compound & space group & case & functional & remark & result & experimental value \\
\hline
Cs2Pd3Se4 & Fddd & - & AM05 & doubtful: it includes the strain energy of another functional's geometry & formation energy -0.79 eV/atom & - \\
Fe2MnPt3Ni2 & Pmmm & - & DFT-PBEsol & - & net magnetic moment 1.47 μB/atom & - \\
PtAg3 & Pm-3m & - & PW91 & - & calculated band gap 0.00 eV & - \\
SrAl2ZrO6 & P4/mmm & - & DFT-PBE & - & formation energy -2.93 eV/atom & - \\
CsSrCl3 & Cm & - & DFT-PBEsol & - & lattice constant a 7.957 Å; lattice constant b 7.940 Å; lattice constant c 5.637 Å; density 3.048 g/cm³; mean distance to the nearest neighbour 2.980 Å; β of the conventional cell 90.46 ° & - \\
Ta9Co2S6 & P-62m & biaxially strained by -0.75% in the (0001) plane & RPBE & - & calculated band gap 0.00 eV & - \\
AgCrS2 & C2/m & - & AM05 & - & largest spin moment on one atom 2.513 μB & AgCrS2 (R3m): ordered moment = 2.66 μB (for Cr, at 1.5 K, by neutron diffraction, on a powder) \\
Ni4Sb3S5 & R3 & - & MACE-MPA-0 (machine-learned potential) & without LO-TO splitting & highest zone-center phonon frequency 311 cm-1 & - \\
InGa3TeSe3 & P3m1 & - & PBE+D3(BJ) & - & lattice constant a 3.915 Å; lattice constant c 16.33 Å; density 5.276 g/cm³; mean distance to the nearest neighbour 2.555 Å; shortest distance from Se to its first shell of neighbours 2.517 Å; longest distance from Se to its first shell of neighbours 2.635 Å & - \\
InGaAlN3 & Cm & - & MACE-MPA-0 (machine-learned potential) & - & volume 12.5 Å³/atom & - \\
Cd2HgS3 & P3m1 & - & DFT-PBEsol & - & formation energy -0.50 eV/atom & - \\
AgPb3 & I4/mmm & - & PET-OMat-S (machine-learned potential) & - & volume 28.4 Å³/atom & - \\
GeSi2N4 & Imma & - & GFN1-xTB (tight binding) & - & hole mass (harmonic mean over directions) 1.400 m_e & - \\
AuBi4 & P4/nbm & - & DFT-PBEsol & - & volume 28.6 Å³/atom & - \\
GeSb2Se4 & - & sheet, +1.6% biaxial strain in its plane & DFT (LDA) & doubtful & work function 5.25 eV & - \\
PtCu & P-6m2 & - & DFT-PBE & - & formation energy -0.15 eV/atom & - \\